Simulation summary

PbGeTe$_{6}$ (P4/mmm) (+2.4% (110) biaxial strain) was studied in r2SCAN meta-GGA, where its calculated VBM–CBM gap equals 0.00 eV.

Within HSE03, Rb$_{4}$SnPb$_{3}$Br$_{12}$ (I4/m) is found to have a calculated minimum direct band gap of 2.029 eV.

Within DFT (PBEsol), a sheet of VS2 (on the lattice of TaS2) is found to have a net spin moment of 0.29 μB per atom.

Within MS-PBEl, BaBiF$_{6}$ (C2/m) (remark: doubtful: it includes the strain energy of another functional's geometry) is found to have a ΔH$_{f}$ of -2.59 eV/atom.

Lu$_{2}$O$_{3}$ (lutetium oxide) (Cmcm) (-3% (010) biaxial strain) was studied in PET-MAD-S 1.6+D3(BJ) (machine-learned potential), where its total energy per atom referenced to zero strain equals 22.82 meV atom⁻¹ and its average of the two in-plane principal stresses (tension taken as positive) equals -10.42 GPa.

TaAu$_{6}$Sb (P4/mmm) was studied in HSE06 hybrid DFT, where its ΔH$_{f}$ equals 0.14 eV/atom.

MgLa$_{2}$Co$_{2}$ (Cmmm) (ε_[001] = -1.2%, uniaxial) was studied in PBEsol+DMFT, where its calculated VBM–CBM gap equals 0.00 eV.

Within DFT (PBEsol), Tl2SnH5F (I4mm) is found to have a median optical transition energy E$_{med}$ of 4.901 eV.

Within SevenNet-l3i5 (machine-learned potential), RuCu3Al3 (R3m) is found to have an atomic volume of 13.7 Å^3/atom.

Within HSE06+D3, gamma-indium monoselenide (+2.4% (10-10) biaxial strain) is found to have a calculated minimum direct band gap of 1.234 eV, a total energy per atom referenced to zero strain of 4.451 meV atom⁻¹ and an average of the two in-plane principal stresses (tension taken as positive) of 0.949 GPa. Experiment gives unstrained InSe (rhombohedral, R3m) a smallest direct gap of 1.35 eV.

SbInPAs (R3m) was studied in HSE06 hybrid DFT, where its calculated VBM–CBM gap equals 0.00 eV.

Fe$_{5}$Pt$_{4}$Mn (P4/mmm) was studied in DFT (PBEsol), where its elastic modulus C$_{13}$ equals 152.1 GPa, its elastic modulus C$_{33}$ equals 252.1 GPa, its elastic modulus C$_{44}$ equals 131.6 GPa, its largest local spin magnetic moment μ$_{spin}$ equals 2.989 μ_B, its Poisson's ratio (Hill) equals 0.288 and its longitudinal acoustic velocity (polycrystalline average) equals 4.895 km s⁻¹.

Within HSE06+D3(BJ), MoS$_{2}$ (molybdenum disulfide) (P-6m2) is found to have a strong-absorption onset (α = 10 μm⁻¹) of 2.300 eV, a reflectance at 589 nm of 37.52 %, a 589 nm refractive index of 4.160, a 193 nm refractive index of 2.299 and an imaginary part of the refractive index at 193 nm of 2.726. In experiments on MoS2 (hexagonal, P63/mmc), the refractive index is 4.7 (at 589 nm, single value for anisotropic crystal).

Within DFT (PBEsol), Cu2CoSiSe4 (Pmn21) (remark: not the ground state) is found to have a ρ of 5.474 g/cm3, a nearest-neighbor distance averaged over all atoms of 2.332 Å, a lattice parameter a of 7.637 Å, a unit cell dimension b of 6.619 Å, a c-axis lattice parameter of 6.361 Å and an average distance from the Co site to its 4 nearest neighbors of 2.351 Å. Experimentally, it has a density of 5.32 g/cm³ (orthorhombic, calculated from X-ray cell).

Within PBEsol+DMFT, Cu$_{2}$MnSiSSe$_{3}$ (Cm) (cell parameters taken from Cu$_{2}$CdSiSSe$_{3}$) is found to have a largest lasting magnetic moment of any d shell in the paramagnetic regime of 4.819 μ_B and a largest instantaneous d-shell magnetic moment of 4.839 μ_B.

Ag$_{3}$Sn (Imm2) was studied in r2SCAN meta-GGA, where its ΔH$_{f}$ equals 0.06 eV/atom. Measurements on Ag3Sn (Pmmn) find a formation enthalpy of -18.76 kJ/mol (298.15 K, solid-state EMF at 327-427 K).

CaNi$_{2}$GeSi (P4/nmm) (cell parameters taken from CaPt$_{2}$GeSi) was studied in r2SCAN+rVV10, where its electronic DOS in a window of about ±0.2 eV centered on the Fermi energy equals 0.578 states/eV per atom.

Within r2SCAN meta-GGA, Sc$_{4}$FeAl$_{3}$ (P4/mmm) (+2.4% (001) biaxial strain) is found to have a lattice parameter a of 3.316 Å, a c-axis lattice parameter of 13.43 Å, a ρ of 3.561 g/cm3, a nearest-neighbor distance averaged over all atoms of 2.862 Å, a minimum first-shell coordination distance d$_{min}$ of Al of 2.913 Å and a first-shell Al bond distance (max.) of 3.544 Å.

Within HSE06@PBE, Rb2AgLaCl6 (Fm-3m) (-1.5% biaxial strain in the (110) plane) is found to have a calculated VBM–CBM gap of 4.78 eV.

Within PET-OMat-S (machine-learned potential), Cr$_{3}$Ni (Pm-3n) is found to have a lowest zone-centre optic mode frequency (negative when imaginary) of 144.1 cm^-1.

Within DFT-LDA, Nb$_{2}$Pt$_{2}$Se$_{5}$Te$_{3}$ (P3m1) is found to have an electronic DOS in a window of about ±0.4 eV centered on the Fermi energy of 0.514 states/eV per atom.

Within HSE12, Ir2CoNiAl4 (P4mm) is found to have a calculated VBM–CBM gap of 0.00 eV.

Within r2SCAN meta-GGA, Li$_{7}$Ag$_{2}$ (P-31m) is found to have a ρ of 2.773 g/cm3, a nearest-neighbor distance averaged over all atoms of 2.804 Å, a lattice parameter a of 5.101 Å, a c-axis lattice parameter of 7.024 Å and an average distance from the Li site to its 12 nearest neighbors of 2.934 Å.

Within HSE06 hybrid DFT, InGa$_{6}$N$_{4}$As$_{3}$ (R3m) (+0.5% (0001) biaxial strain) is found to have an electronic DOS in a window of about ±0.4 eV centered on the Fermi energy of 0.070 states/eV per atom, a total energy per atom referenced to zero strain of 0.546 meV atom⁻¹ and an average of the two in-plane principal stresses (tension taken as positive) of 1.077 GPa.

Within GFN1-xTB (tight binding), hcp ruthenium is found to have a bulk modulus of 217 GPa. As measured, it has a bulk modulus of 320.8 GPa (300 K).

Within DFT (PBEsol), AgAlTe$_{2}$ (silver aluminum telluride) (I-42d) (pressure: 1.5 GPa) is found to have an atomic volume of 29.2 Å^3/atom. Experiment gives AgAlTe2 (I-42d) at ambient pressure a volume of 29.31 Å³/atom (diffraction).

chalcopyrite CuGaTe2 (I-42d) was studied in optB88-vdW, where its calculated minimum direct band gap equals 0.355 eV. In experiments on it, the band gap is 1.2 eV.

Y$_{4}$Rh$_{2}$Co$_{2}$BC (I4/mmm) (ε_[001] = -1.5%, uniaxial) was studied in DFT (PBEsol), where its lattice parameter a equals 6.948 Å, its c-axis lattice parameter equals 7.087 Å, its ρ equals 6.816 g/cm3, its nearest-neighbor distance averaged over all atoms equals 2.280 Å, its minimum first-shell coordination distance d$_{min}$ of Co equals 1.747 Å and its first-shell Co bond distance (max.) equals 1.797 Å.

Within DFT (PBEsol), NbMnGaC (P-6m2) is found to have a ρ of 7.650 g/cm3, a nearest-neighbor distance averaged over all atoms of 2.188 Å, a lattice parameter a of 3.026 Å, a c-axis lattice parameter of 12.57 Å and an average distance from the Nb site to its 3 nearest neighbors of 2.189 Å.

Mg$_{2}$Zr$_{2}$PdPtIn$_{2}$ (P-4m2) was studied in r2SCAN meta-GGA, where its ΔH$_{f}$ equals -0.56 eV/atom.

BaRhIrSn$_{2}$ (I-4m2) (-1.2% (100) biaxial strain) was studied in PBEsol+DMFT, where its largest lasting magnetic moment of any d shell in the paramagnetic regime equals 0.039 μ_B, its largest instantaneous d-shell magnetic moment equals 1.135 μ_B and its QP mass enhancement equals 1.042.

Li$_{2}$HgSnS$_{2}$Te$_{2}$ (C2) (sheared by +3.6% between the [010] and [001] axes) was studied in HSE06 hybrid DFT, where its calculated minimum direct band gap equals 1.878 eV, its total energy per atom referenced to zero strain equals 2.324 meV atom⁻¹ and its stress in shear equals 0.743 GPa.